First-principles data

At the SevenNet-l3i5 (machine-learned potential) level, Ge3Si5 in Amm2 (under uniaxial strain of -2.4% in the [010] direction) shows an elastic strain energy of 4.436 meV atom⁻¹ and a uniaxial stress (tension positive) of -2.726 GPa.
According to SevenNet-0 (machine-learned potential), MnZnTiO4 in Imma (+1.5% uniaxial strain along [001], other dimensions held) has an elastic strain energy of 1.639 meV atom⁻¹ and a uniaxial stress (tension positive) of 2.998 GPa.
According to DFT (PBEsol), ilmenite-type manganese metagermanate in R-3 has a magnetization M of 0.00 μB/atom.
At the DFT-LDA level, B6N5Sb in R32 (remark: doubtful) shows an electron band mass of 0.63 m_e.
At the DFT (PBE) level, Pd4SiGe3 in Pm shows a ΔEf of -0.45 eV per atom.
According to DFT (PBE), Ta2NbP3 in P-6m2 has a V/N of 16.0 Å³ per atom.
At the DFT (PBEsol) level, Ba2ZrTiO6 in P4/mmm (+1% isotropic strain within the (100) plane) shows a V/N of 13.8 Å³ per atom.
At the PBE+D3(BJ) level, CsMgF3 in Pm-3m (+3% uniaxial strain along [111]) shows an electron band mass of 0.44 m_e.
According to DFT (PBEsol), Cu2GaAlO4 in P-3m1 (+1.2% isotropic strain within the (0001) plane) (remark: without LO-TO splitting) has an ω_max(Γ) of 770 1/cm.
At the HSE06 hybrid DFT level, CsAgO in I4/mmm (+2% biaxial strain in the (001) plane, other dimensions held) shows a theoretical bandgap of 2.63 eV.
Experiment gives unstrained AlP (F-43m) a smallest direct gap of 3.62 eV (experimental value from Madelung's handbook). According to WC, wurtzite aluminium phosphide in P63mc (biaxially strained by -3.6% in the (11-20) plane, cell otherwise fixed) has a theoretical minimum direct energy gap of 2.276 eV.
At the PET-OMAD-S (machine-learned potential) level, Li2InSn in Fm-3m (pressure: 8 GPa) (remark: without LO-TO splitting) shows an ω_max(Γ) of 359 1/cm.